{"compound": "BaAg2SnS4", "space_group": "I222", "system": "-1.2% uniaxial strain along [010]", "method": "evGW@r²SCAN", "calculated bandgap [eV]": 1.8, "experimental value": "unstrained BaAg2SnS4 (orthorhombic, I222): band gap = 1.77 eV (single crystal)"}
{"compound": "Ti2MoNi", "space_group": "P4/mmm", "method": "MS1", "cell volume per atom [Å³/atom]": 15}
{"compound": "CsInS2", "space_group": "I-4m2", "method": "PBEsol", "formation enthalpy [eV atom⁻¹]": -1.0}
{"compound": "Au2AgZn", "space_group": "P4/mmm", "system": "at 6 GPa", "method": "HISS", "remark": "without LO-TO splitting", "highest optical phonon frequency at Γ [1/cm]": 187}
{"compound": "LaTeO3F", "space_group": "P-1", "system": "+0.5% uniaxial strain along [100]", "method": "PET-OMat-S (machine-learned potential)", "cell volume per atom [Å³/atom]": 21}
{"compound": "SnPtS4", "space_group": "P3m1", "system": "m/n superlattice, m = 2, n = 2", "method": "rev-vdW-DF2", "formation enthalpy [eV atom⁻¹]": -0.5}
{"compound": "HfTiGe4", "space_group": "Amm2", "system": "+2.4% biaxial strain in the (001) plane", "method": "PET-OMat-S (machine-learned potential)", "E_strained − E_unstrained [meV per atom]": 11.67, "⟨σ∥⟩ (tension positive) [GPa]": 4.387}
{"compound": "RbMg4As3", "space_group": "P4/mmm", "method": "HSE06", "calculated direct band gap [eV]": 1.955, "hole conductivity effective mass (directional harmonic mean) [mₑ]": 0.707}
{"compound": "La3Se2SF3", "space_group": "R32", "system": "same cell size and shape as Y3Se2SF3", "method": "PBEsol", "remark": "without LO-TO splitting", "highest optical phonon frequency at Γ [1/cm]": 456}
{"compound": "ordered ZnSi0.5Ge0.5N2", "space_group": "Pc", "method": "r²SCAN+D3(BJ)-ATM", "remark": "doubtful: it includes the strain energy of another functional's geometry", "ΔE_mix vs. Pna21 ZnSiN2 and Pna21 ZnGeN2 [meV per atom]": 2.486}
{"compound": "Al3NPAs", "space_group": "P3m1", "system": "under an applied pressure of 8 GPa", "method": "HSE06", "calculated bandgap [eV]": 0.2}
{"compound": "Li4RaSb2", "space_group": "R-3m", "system": "-0.5% equibiaxial strain in (0001)", "method": "PET-MAD-S 1.6 (machine-learned potential)", "E_strained − E_unstrained [meV per atom]": 0.289, "⟨σ∥⟩ (tension positive) [GPa]": -0.356}
{"compound": "In2Ga3SbAs4", "space_group": "R3m", "method": "PET-MAD-S 1.6 (machine-learned potential)", "single-crystal elastic constant C44 [GPa]": 28.21, "Poisson's ratio from the Hill-averaged bulk and shear moduli": 0.268, "empirically estimated Vickers hardness [GPa]": 4.573, "longitudinal sound speed in the polycrystalline material [km/s]": 4.189, "aggregate shear-wave velocity VS [km/s]": 2.359, "Debye temperature (elastic) [K]": 262.9}
{"compound": "ordered In1.25Ga0.25Al0.5O3", "space_group": "P1", "method": "r²SCAN+SOC", "calculated direct band gap [eV]": 2.635}
{"compound": "Sc3Zr", "space_group": "Pmm2", "method": "SOGGA", "cell volume per atom [Å³/atom]": 23}
{"compound": "ZnAlInTiO6", "space_group": "R3", "method": "LDA+U", "conduction-band effective mass [mₑ]": 0.67}
{"compound": "C40 vanadium disilicide", "system": "-1% equibiaxial strain in (11-20)", "method": "PBEsol", "remark": "without LO-TO splitting", "highest optical phonon frequency at Γ [1/cm]": 444}
{"compound": "Be3ZnCd2S4Se2", "space_group": "P1", "method": "PBEsol", "static dielectric constant ε0": 10}
{"compound": "CaScCu2Si2", "space_group": "P-3m1", "system": "same cell size and shape as CaScCu2Ge2", "method": "HSE06", "remark": "without LO-TO splitting", "highest optical phonon frequency at Γ [1/cm]": 309}
{"compound": "aluminum monoselenide (AlSe)", "space_group": "R3m", "method": "RS-DDH", "calculated bandgap [eV]": 2.0}
{"compound": "Ga3Al2P3Sb2", "space_group": "Imm2", "system": "-3% biaxial strain in the (001) plane, other dimensions held", "method": "PET-OMat-S (machine-learned potential)", "softest optical mode frequency at q = 0 (negative if unstable) [1/cm]": 40.75}
{"compound": "LaScS2", "space_group": "R-3m", "method": "SevenNet-l3i5 (machine-learned potential)", "shear modulus (VRH average) [GPa]": 36.56, "polycrystalline Young's modulus (Hill) [GPa]": 97.44, "single-crystal elastic constant C11 [GPa]": 135.5, "single-crystal elastic constant C12 [GPa]": 63.48, "single-crystal elastic constant C13 [GPa]": 86.75, "single-crystal elastic constant C33 [GPa]": 132.1}
{"compound": "PdAgC4N4", "space_group": "Cmcm", "method": "r²SCAN+D3(BJ)", "density [g/cc]": 3.027, "average nearest-neighbor distance ⟨dNN⟩ [Å]": 1.334, "unit-cell edge length a [Å]": 10.48, "average Pd-site bond length (4 nearest neighbors) [Å]": 1.980}
{"compound": "cubic boron arsenide", "method": "r²SCAN+D4", "cell volume per atom [Å³/atom]": 14, "experimental value": "volume = 13.63 Å³/atom (diffraction)"}